Compound	Space group	Case	lab value	Functional	Remark	Static relative permittivity
Sr<sub>3</sub>SSe<sub>2</sub>	No. 164	at 2 GPa	-	PBEsol	-	10.9
KCdClBr<sub>2</sub>	No. 11	on the lattice of RbCdClBr2	-	PBEsol	-	9.3
Ba2SrO3	Cmcm	at 6 GPa	-	r2SCAN	-	15.8
beta-Y<sub>2</sub>NCl<sub>3</sub>	No. 12	-	-	r2SCAN	-	8.2
hexagonal gallium(III) sulfide	No. 169	+2% biaxial strain in the (11-20) plane, other dimensions held	unstrained Ga2S3 (γ, F-43m): static permittivity 7.5 (298 K, infrared reflectivity)	PBEsol	-	10.3
Cu4TiSe4	I-42m	-	-	PBEsol	-	11.9
FrLiHgTe<sub>2</sub>	No. 119	-	-	r2SCAN	doubtful	13.5
Mg2Cd2BeSe5	Imm2	-	-	PBEsol	-	9.1
cadmium sulfide	No. 160	-	CdS (hexagonal, P63mc): static permittivity 9.1 (298 K)	PBEsol	doubtful	9.8
Na3AlAsP	C2/m	-	-	r2SCAN	-	16.2
Ba<sub>2</sub>InO<sub>3</sub>Cl	No. 129	-	-	r2SCAN	-	19.1
BaAu<sub>2</sub>SiO<sub>3</sub>Se	No. 1	-	-	PBEsol	-	13.7
Ca<sub>3</sub>MoO<sub>6</sub>	No. 146	-	-	PBEsol	-	17.9
KAgZnS<sub>2</sub>	No. 13	-	-	PBEsol	doubtful: it relaxed to a cell whose proportions differ from the given one's by over 8%	13.5
ScZn<sub>2</sub>SbO<sub>6</sub>	No. 146	+3.6% uniaxial strain along [0001]	-	PBEsol	-	21.2
Na<sub>2</sub>TlBiBr<sub>6</sub>	No. 146	-	-	PBEsol	-	11.5
Ga<sub>2</sub>TaNbO<sub>8</sub>	No. 3	-	-	PBEsol	-	24.4
Mg<sub>2</sub>Zn<sub>3</sub>Se<sub>4</sub>Te	No. 44	at 8 GPa	-	r2SCAN	-	7.7
Li<sub>4</sub>CuNBrCl	No. 44	-0.5% biaxial strain in the (010) plane	-	PBEsol	doubtful	9.5
CsH<sub>2</sub>N	No. 8	+1% biaxial strain in the (100) plane	-	r2SCAN	-	20.5
zinc-blende aluminum phosphide	No. 216	+3.6% uniaxial strain along [111]	unstrained AlP (F-43m): static permittivity 9.8 (300 K)	LDA	-	10.7
Ba<sub>3</sub>Sr<sub>4</sub>O<sub>7</sub>	No. 71	-	-	r2SCAN	-	36.5
Cd<sub>4</sub>ZnSeTe<sub>4</sub>	No. 119	-	-	PBEsol	doubtful	12.0
ZnO2	Pa-3	-1.5% biaxial strain in the (001) plane	-	PBEsol	-	10.4
MgZn<sub>3</sub>O<sub>4</sub>	No. 6	-	-	PBEsol	doubtful	8.8
monoclinic zinc tungstate	-	+2.4% uniaxial strain along [001], other dimensions held	unstrained ZnWO4 (P2/c): static permittivity 15 (microwave permittivity)	r2SCAN	-	20.0
Ba<sub>2</sub>Zn<sub>3</sub>CdO<sub>6</sub>	No. 5	-	-	PBEsol	doubtful	31.9
potassium diiodoaurate	No. 194	-	-	PBEsol	-	4.1
lithium disulfide	No. 2	-	-	PBEsol	-	10.0
BeHgZnS<sub>3</sub>	No. 44	-	-	PBEsol	doubtful	13.4
LiTlS	No. 156	-	-	r2SCAN	-	12.8
LiIrO<sub>2</sub>	No. 166	-	-	r²SCAN+D3(BJ)	-	52.2